Task: estimate the HSE result for Zn2Cd3S3Te2 [R3m].
Answer: theoretical Eg (direct) 0.734 eV and hole conductivity effective mass (directional harmonic mean) 0.340 m_e

Task: estimate the PBEsol+SOC result for AgCu [Pm-3m] (on the lattice of PdCu) (remark: doubtful).
Answer: ⟨vF⟩ 10.96 10⁵ m/s

Q: What does r²SCAN give for PtRuCaSi2 [I-4m2]?
A: The phonon-induced electrical resistivity parallel to the basal plane at 300 K is 13.93 uOhm cm, the c-axis ρe-ph at 300 K is 9.728 uOhm cm, the EPC constant λ is 0.214 and the conduction-electron mean free path at 300 K is 14.45 nm.

Task: estimate the DFT-LDA result for Heusler Co2MnGe ((001) biaxial strain, ε∥ = -4.5%, ε⊥ = 0).
Answer: DOS near EF (about ±0.2 eV) 0.534 states/eV per atom, ⟨vF⟩ 3.424 10⁵ m/s, spin polarization near the Fermi level 12.03 % and max. atomic spin moment ms 2.770 Bohr magnetons
As measured, unstrained Co2MnGe (Fm-3m) has an ordered moment of 3.25 μB (for Mn, XMCD).

Q: What does SevenNet-0 (machine-learned potential) give for MgTi2Mo [P4/mmm] (remark: doubtful: it relaxed to a cell whose proportions differ from the given one's by over 8%)?
A: The modulus of rigidity (Hill average) is 23.37 GPa, the Hill-averaged Young's modulus is 64.57 GPa, the single-crystal elastic constant C11 is 140.6 GPa, the single-crystal elastic constant C12 is 68.01 GPa, the single-crystal elastic constant C13 is 79.98 GPa and the single-crystal elastic constant C33 is 95.61 GPa.

Q: What does GGA-PBEsol give for Ga2B2NAs3 [Cm]?
A: The DOS near EF (about ±0.2 eV) is 0.099 states/eV per atom.

Task: estimate the GGA-PBEsol result for BaSiCl4F2 [I4/mmm].
Answer: V/N 29.0 Å³/atom

Q: What does TASK give for AlNH2 [Cm]?
A: The theoretical Eg (direct) is 6.257 eV.

Task: estimate the rev-vdW-DF2 result for ordered Ba0.5Sr0.5SnTe2 [P2/m].
Answer: V/N 36.4 Å³/atom

Q: What does HSE give for GaNiHf4 [I422]?
A: The theoretical E_gap is 0.00 eV.

Q: What does HSE give for GaPd5Y [P4/mmm] (at the lattice parameters of YPd5Si)?
A: The theoretical E_gap is 0.00 eV.

Task: estimate the HSE result for ordered ZnSe0.25S0.5Te0.25 [Cm] (remark: doubtful: it includes the strain energy of another functional's geometry).
Answer: energy relative to the composition-weighted average of Zn4S3Te and Zn4Se3Te in their Cm forms 7.781 meV per atom